Computed values

HSE12s run on V₁₂Al₃Ge in Pmmm, zinc atom occupying an aluminum lattice site (site 2 of 2), 1 out of 6 finished: density of states within about 0.4 eV of the Fermi energy = 0.774 states/eV per atom
DFT-r2SCAN run on YFe₃Ni₂ in P6/mmm, neutral yttrium-on-iron antisite, 36-atom simulation cell finished: density of states within about 0.4 eV of the Fermi energy = 0.780 states/eV per atom, spin polarization near EF = -54.22 %, M_tot per cell = 47.81 μ_B, maximum local spin moment = 2.871 μ_B
TM run on TiIrZn₂ in F4̄3m finished: density of states within about 0.4 eV of the Fermi energy = 0.647 states/eV per atom
DFT (LDA) run on Y₂IrNiB₂N₂ in P4̄m2, neutral boron-on-nickel antisite, 32-atom simulation cell finished: density of states within about 0.4 eV of the Fermi energy = 0.296 states/eV per atom
SOGGA run on La₃Cu₄Al₄ in I4̄2m, gold atom occupying a copper lattice site, 1 out of 12 finished: density of states within about 0.4 eV of the Fermi energy = 0.580 states/eV per atom
DFT-PBEsol run on B₅N₄As in Imm2, zinc atom occupying a boron lattice site (next to 3 N), 1 out of 25 finished: density of states within about 0.4 eV of the Fermi energy = 0.037 states/eV per atom
DFT-PBEsol run on TiCu2Al in P2/m, neutral Ti-on-Al antisite, 36-atom cell finished: density of states within about 0.4 eV of the Fermi energy = 0.829 states/eV per atom
r2SCAN+SOC run on SrCa6Mg2 in P4/mmm finished: density of states within about 0.4 eV of the Fermi energy = 1.018 states/eV per atom
TPSS run on L10 PdCd finished: density of states within about 0.4 eV of the Fermi energy = 0.290 states/eV per atom
OFR2 run on BaCrS₃ in P6₃/mmc, aluminum atom occupying a chromium lattice site, 1 out of 6 finished: density of states within about 0.4 eV of the Fermi energy = 0.520 states/eV per atom, spin polarization near EF = 51.08 %, maximum local spin moment = 2.063 μ_B
DFT (LDA) run on ZrTiGeSi₃ in C222₁, neutral zirconium vacancy, 36-atom simulation cell finished: density of states within about 0.4 eV of the Fermi energy = 0.440 states/eV per atom
DFT-HSE06 run on YNi2Al2 in I4/mmm finished: density of states within about 0.4 eV of the Fermi energy = 0.583 states/eV per atom
DFT-PBEsol run on MnV2O4 in I41/amd (remark: not the ground state) finished: density of states within about 0.4 eV of the Fermi energy = 0.808 states/eV per atom, spin polarization near EF = 66.12 %, maximum local spin moment = 3.939 μ_B [experiment: MnV2O4 (Fd-3m): ordered moment 4.2 μB (for Mn, roughly, at 5 K, by neutron diffraction, on a powder)]
r2SCAN+rVV10 run on Sn₃PbSi₂ in I4̄m2 finished: density of states within about 0.4 eV of the Fermi energy = 0.094 states/eV per atom
DFT-HSE06 run on RhP3 in Im-3 finished: density of states within about 0.4 eV of the Fermi energy = 0.096 states/eV per atom
DFT-r2SCAN run on CoNiCuAl2 in P3m1 finished: density of states within about 0.4 eV of the Fermi energy = 0.571 states/eV per atom